AlBr3 (space group P21/c)
functional: revPBE
remark: it relaxed far from the starting structure
formation energy: -1.17 eV per atom
experimental value: formation enthalpy -527 kJ/mol (298 K)

B1 MnO
functional: r2SCAN
formation energy: -1.87 eV per atom
experimental value: formation enthalpy -385 kJ/mol, or -2 eV/atom (cubic, 298 K)

Br3 In1 (space group C2/m), on the r2SCAN+rVV10 structure
functional: RPA
formation energy: -0.99 eV per atom
experimental value: formation enthalpy -97.2 kcal/mol, or -1.05 eV/atom (298 K)

alpha-GeTe
functional: rev-vdW-DF2
formation energy: -0.10 eV per atom
experimental value: formation enthalpy -0.169 eV/atom (298 K)

rock-salt ThN (space group Fm-3m)
functional: r2SCAN
formation energy: -1.73 eV per atom
experimental value: formation enthalpy -391.2 kJ/mol (298 K)

Cs2MgSn3Se8 (space group P212121)
functional: r2SCAN
formation energy: -0.90 eV per atom

K1 O6 Te2 Y1 (space group Pnma)
functional: BEEF-vdW
formation energy: -1.94 eV per atom

Ge3 Lu5 (space group P63/mcm)
functional: PET-OMat (a learned potential that was trained on PBE), at its own relaxed structure and not DFT's
formation energy: -0.79 eV per atom
experimental value: formation enthalpy -744.8 kJ/mol (298.15 K)

B1 Be4 (space group P4/nmm)
functional: vdW-DF-cx
formation energy: -0.02 eV per atom
experimental value: formation enthalpy -18.8 kcal/mol (298 K)

Bi12 O20 Si1 (space group I23)
functional: B3LYP
formation energy: -1.36 eV per atom

titanite-type CaSi2O5 (space group C2/c)
functional: PBE+D3
formation energy: -2.95 eV per atom
experimental value: CaSi2O5 (P-1): formation enthalpy -2483 kJ/mol (by high-temperature oxide melt calorimetry)

Si-wadeite (K2Si4O9)
functional: revTPSS
formation energy: -2.68 eV per atom
experimental value: K2Si4O9 (phase not stated): formation enthalpy -4315.8 kJ/mol (298 K)